Simulation summary

[HSE06+D3] CaClI (C2/m), at 1 GPa: lowest ω_opt(Γ) (< 0 if imaginary) = 42.98 cm^-1
[LDA] CaZrHf₂O₇ (C2), +1% biaxial strain in the (001) plane: theoretical Eg = 4.37 eV
[r²SCAN] BaPbBO₃Br (P3), -1.2% biaxial strain in the (0001) plane: lowest ω_opt(Γ) (< 0 if imaginary) = 43.97 cm^-1, average ε∞ = 3.147, zero-frequency electronic refractive index (directional average) = 1.774, optical anisotropy Δn (ne − no) = -0.015
[PBEsol] PtIrCu₂ (Fm-3m), on the lattice of PtAgCu2: DOS near EF (about ±0.2 eV) = 1.638 states/eV per atom, mean carrier speed at the Fermi energy = 2.411 10⁵ m/s, spin polarization near the Fermi level = -20.12 %, maximum atom-resolved spin moment = 0.408 μ_B
[HSE06] CdSn₄Te₅ (I4): theoretical Eg = 0.00 eV
[PBEsol] ScIn2AlN4 (R3m), +2% biaxial strain in the (0001) plane: theoretical Eg = 1.48 eV
[HSE06] ZrWTi2 (Fm-3m): theoretical Eg = 0.00 eV
[BEEF-vdW] Sn₃TeSe₈ (R-3m), +0.75% shear strain between [11-20] and [0001]: E_strain = 0.013 meV/atom, shear stress τ = 0.017 GPa
[PBEsol] BaMgAsBr (P4/nmm), -2% biaxial strain in the (110) plane (remark: doubtful): static dielectric constant κ = 15.9
[r²SCAN] PtCu (Pmmn): theoretical density = 15.76 g cm⁻³, average nearest-neighbor distance = 2.565 Å, a = 2.707 Å, b = 3.792 Å, cell parameter along the c axis = 5.311 Å, mean bond length between the Cu site and its 12 nearest neighbours = 2.667 Å; vs expt.: PtCu (hongshiite, R-3m): density = 15.63 g/cm³
[MACE-MPA-0 (machine-learned potential)] Hg₃Mn₃Se₄Te₂ (P3m1) (remark: not the ground state): lowest ω_opt(Γ) (< 0 if imaginary) = 16.34 cm^-1
[SG4] ordered Zr₂Ge₀.₅Si₀.₅ (I422): ΔHf = -0.87 eV/atom
[LDA] CuIn₃P₂Se₂ (P-4m2): lowest ω_opt(Γ) (< 0 if imaginary) = 48.01 cm^-1
[GW (G0W0@r²SCAN)] MgCd5S2Te4 (P3m1): theoretical direct band gap = 1.188 eV
[r²SCAN+rVV10] GeSe (I4/m) (remark: without LO-TO splitting): highest optical phonon frequency at Γ = 249 cm^-1; vs expt.: GeSe (gamma, hexagonal layered, P63mc): highest zone-centre phonon = 269 cm⁻¹ (Raman spectroscopy)
[r²SCAN+rVV10] ordered Sn₀.₅Ge₀.₂₅Si₀.₂₅ (R3m): DOS near EF (about ±0.2 eV) = 0.080 states/eV per atom
[r²SCAN] Ga₄P₂AsSb (P3m1), +2% uniaxial strain along [1-100]: theoretical Eg = 0.00 eV
[AM05] Ta₂InC (R3m) (remark: doubtful: it includes the strain energy of another functional's geometry): ΔHf = -0.45 eV/atom
[PBEsol] SrMg₂NSb (P4/mmm): shear modulus (VRH average) = 48.91 GPa, E_VRH = 117.8 GPa, maximum phonon frequency at Γ (simulation cell) = 449.8 cm^-1, VRH Poisson's ratio = 0.205, polycrystalline longitudinal elastic wave velocity vl = 5.424 km/s, aggregate shear-wave velocity VS = 3.306 km/s
[BEEF-vdW] Ti₂TaNbC₄ (Pmmm): DOS near EF (about ±0.2 eV) = 0.319 states/eV per atom
[PET-OMAD-S (machine-learned potential)] CaCd₂La (Fm-3m): volume per atom = 28.2 Å^3/atom
[r²SCAN] CuNb₂S₅O (P1), +1.5% uniaxial strain along [010]: a = 4.944 Å, b = 6.128 Å, cell parameter along the c axis = 7.464 Å, theoretical density = 3.659 g cm⁻³, average nearest-neighbor distance = 2.166 Å, maximum distance from O to its first-shell neighbors = 2.036 Å
[r²SCAN] MgB₂SiN₄ (I-42m): lowest ω_opt(Γ) (< 0 if imaginary) = 387.6 cm^-1, average ε∞ = 4.601, zero-frequency electronic refractive index (directional average) = 2.145, optical anisotropy Δn (ne − no) = 0.024
[r²SCAN] MgHgBeS3 (Imm2), -3% biaxial strain in the (001) plane: volume per atom = 20.0 Å^3/atom